Simulation summary

r2SCAN meta-GGA predicts that ordered BeSe0.5S0.5 [I-42d, no. 122] has a calculated bandgap of 3.28 eV. HSE06 hybrid DFT gives the lithium indium antimonide LiInSb4 [F222, no. 22] a calculated bandgap of 1.20 eV. HSE06 hybrid DFT gives Na3Sm4BiRh5Ta3O24 [P21/m, no. 11] (remark: 4f levels left out) a calculated bandgap of 2.22 eV. HSE06 hybrid DFT predicts that Bi2O(SeO4)2 [P-1, no. 2] has a calculated bandgap of 4.65 eV. HSE06 hybrid DFT predicts that the cadmium iridium selenide CdIr2Se4 [Fd-3m, no. 227] has a calculated bandgap of 1.63 eV. HSE06 hybrid DFT gives RbTl2LaSeS2 [P21/m, no. 11] a calculated bandgap of 1.86 eV. TASK gives the titanium tin oxide TiSnO4 [Pnc2, no. 30] a calculated bandgap of 4.02 eV. HSE06 hybrid DFT gives Pb4MgSeS4 [C2/m] a calculated bandgap of 1.03 eV. DD-r²SCANH gives zircon-type scandium phosphate [I41/amd, no. 141] a calculated bandgap of 8.26 eV. Measurements on ScPO4 (I41/amd) find an optical gap of 7.0 eV (single crystal, excitonic). TASK gives InAlO2 [Fd-3m] a calculated bandgap of 3.09 eV. r2SCAN meta-GGA predicts that BeSiSb2 [Pmma, no. 51] has a calculated bandgap of 0.28 eV. HSE06 hybrid DFT gives ErBO3 (erbium orthoborate) [R-3c, no. 167] (remark: 4f levels left out) a calculated bandgap of 7.07 eV. DD-r²SCANH with spin-orbit coupling predicts that ordered Mg0.5Zn3.5PdO5 [P-4m2, no. 115] has a calculated bandgap of 2.52 eV. HSE06 hybrid DFT predicts that ZrSnSi2Se6 [P312, no. 149] has a calculated bandgap of 1.46 eV. an optimally tuned hybrid with spin-orbit coupling gives CsIn5(TeO3)4Br8 [P1, no. 1] a calculated bandgap of 5.80 eV. HSE06 hybrid DFT predicts that M'-erbium tantalate (remark: 4f levels left out) has a calculated bandgap of 5.71 eV.